Computed values

## trigonal MgZn5O6 (P31m)
PBE results
lattice constant a: 5.694 angstrom
lattice parameter c: 5.285 angstrom

## orthorhombic ordered Sc0.75In0.25N (Cmmm)
LDA results
lattice constant a: 6.289 angstrom
unit cell dimension b: 8.989 angstrom
lattice parameter c: 3.172 angstrom
calculated density: 5.662 g/cm³
mean nearest-neighbour distance: 2.210 angstrom
mean bond length at the In site for 6-fold coordination: 2.285 angstrom

## NiAs-type nickel bismuthide (P63/mmc), Pb dopant on a Bi site (PbBi), 1 of 16 replaced
PBEsol results
lattice constant a: 4.105 angstrom
lattice parameter c: 5.160 angstrom
avg. dopant–NN distance (6 neighbors): 2.707 angstrom
change in average atomic volume: -0.130 %

## trigonal ordered SnS1.5Se0.5 (P3m1), vanadium dopant on a Sn site (site 4 of 4), 1 of 12 replaced
PBE+D3(BJ) results
lattice constant a: 3.694 angstrom
lattice parameter c: 23.24 angstrom
avg. dopant–NN distance (6 neighbors): 2.403 angstrom
change in average atomic volume: -1.850 %

## osbornite (titanium mononitride), S dopant on a N site (SN), S doping level: 6.25%
PBE results
lattice constant a: 4.301 angstrom
avg. dopant–NN distance (6 neighbors): 2.339 angstrom
change in average atomic volume: 3.819 %

## post-perovskite calcium iridate
PBEsol results
lattice constant a: 3.173 angstrom
unit cell dimension b: 9.676 angstrom
lattice parameter c: 7.247 angstrom
expt.: a = 3.146, b = 9.864, c = 7.299 Å (powder X-ray diffraction, on the paper's own axes)

## MnP-type molybdenum monoarsenide
PBEsol results
lattice constant a: 5.978 angstrom
unit cell dimension b: 3.334 angstrom
lattice parameter c: 6.382 angstrom
calculated density: 8.922 g/cm³
mean nearest-neighbour distance: 2.528 angstrom
separation of the closest pair of atoms: 2.528 angstrom

## trigonal TiMo3C2N2 (P-3m1), O dopant on a C site (OC), O doping level: 12.5%
r²SCAN results
lattice constant a: 2.893 angstrom
lattice parameter c: 11.26 angstrom
avg. dopant–NN distance (6 neighbors): 2.198 angstrom
change in average atomic volume: -0.181 %

## monoclinic Ba2SrTi3O9 (Cm), Ta dopant on a Ti site (TaTi) (site 3 of 3), 1 of 6 replaced
PBE results
lattice constant a: 9.846 angstrom
unit cell dimension b: 5.684 angstrom
lattice parameter c: 6.958 angstrom
avg. dopant–NN distance (3 neighbors): 2.009 angstrom
change in average atomic volume: -0.221 %

## triclinic Sb6Se4Te5 (P1)
PBE+D3(BJ) results
lattice constant a: 4.161 angstrom
unit cell dimension b: 10.09 angstrom
lattice parameter c: 11.00 angstrom

## H-phase Ti2CS, Hf dopant on a Ti site (HfTi), 1 of 16 replaced
r²SCAN results
lattice constant a: 3.219 angstrom
lattice parameter c: 11.29 angstrom
avg. dopant–NN distance (3 neighbors): 2.231 angstrom
change in average atomic volume: 1.336 %

## WMoN (I-4m2)
r²SCAN results
lattice constant a: 4.278 angstrom
lattice parameter c: 7.904 angstrom
calculated density: 13.49 g/cm³
mean nearest-neighbour distance: 2.104 angstrom
separation of the closest pair of atoms: 2.083 angstrom

## BaTa3O6 (R3m), Hf substituting for Ta, 11.1% Hf
PBEsol results
lattice constant a: 12.18 angstrom
lattice parameter c: 2.862 angstrom
avg. dopant–NN distance (6 neighbors): 2.174 angstrom
change in average atomic volume: 0.638 %

## tetragonal LaRu2P2 (I4/mmm)
r²SCAN results
lattice constant a: 4.026 angstrom
lattice parameter c: 10.96 angstrom
expt.: a = 4.025, c = 10.662 Å (ThCr2Si2-type tetragonal, powder X-ray diffraction)

## zero-dimensional perovskite Cs4PbBr6 (R-3c)
PBE results
lattice constant a: 14.07 angstrom
lattice parameter c: 17.57 angstrom
calculated density: 4.027 g/cm³
mean nearest-neighbour distance: 3.312 angstrom
mean bond length at the Pb site for 6-fold coordination: 3.072 angstrom
expt.: a = 13.73, c = 17.32 Å (trigonal, hexagonal setting, powder X-ray diffraction)

## rhombohedral Ti7NbC4 (R3m)
PBE results
lattice constant a: 6.131 angstrom
lattice parameter c: 14.96 angstrom

## trigonal TaMoN2 (P-3m1)
r²SCAN results
lattice constant a: 2.886 angstrom
lattice parameter c: 5.775 angstrom

## tetragonal ordered In0.5Ga0.5Se (P4/mmm)
PBEsol results
lattice constant a: 3.974 angstrom
lattice parameter c: 5.668 angstrom
calculated density: 6.355 g/cm³
mean nearest-neighbour distance: 2.810 angstrom
separation of the closest pair of atoms: 2.810 angstrom

## hexagonal Ti4AlC2As (P-6m2)
r²SCAN results
lattice constant a: 3.124 angstrom
lattice parameter c: 12.90 angstrom

## Nb2CAs MAX phase, B dopant on a C site (BC), B doping level: 12.5%
r²SCAN results
lattice constant a: 3.349 angstrom
lattice parameter c: 11.89 angstrom
avg. dopant–NN distance (6 neighbors): 2.271 angstrom
change in average atomic volume: 0.425 %

## Ti2PdZn (P4mm)
PBE results
lattice constant a: 3.192 angstrom
lattice parameter c: 6.156 angstrom
calculated density: 7.081 g/cm³
mean nearest-neighbour distance: 2.702 angstrom
separation of the closest pair of atoms: 2.683 angstrom

## 4H-silicon carbide (P63mc), Al dopant on a Si site (AlSi) (site 1 of 2), 1 of 16 replaced
PBE results
lattice constant a: 3.100 angstrom
lattice parameter c: 10.19 angstrom
avg. dopant–NN distance (4 neighbors): 1.985 angstrom
change in average atomic volume: 1.008 %

## hexagonal MnZnO2 (P-6m2)
PBEsol results
remark: not the ground state
lattice constant a: 3.567 angstrom
lattice parameter c: 4.350 angstrom
calculated density: 5.276 g/cm³
mean nearest-neighbour distance: 2.060 angstrom
separation of the closest pair of atoms: 2.060 angstrom

## cubic NiAsSe (P213)
PBE results
lattice constant a: 5.879 angstrom
calculated density: 6.950 g/cm³
mean nearest-neighbour distance: 2.436 angstrom
separation of the closest pair of atoms: 2.423 angstrom
expt.: a = 5.845 Å; NiAsSe (jolliffeite, Pa-3): density 7.1 g/cm³ (calculated from X-ray cell)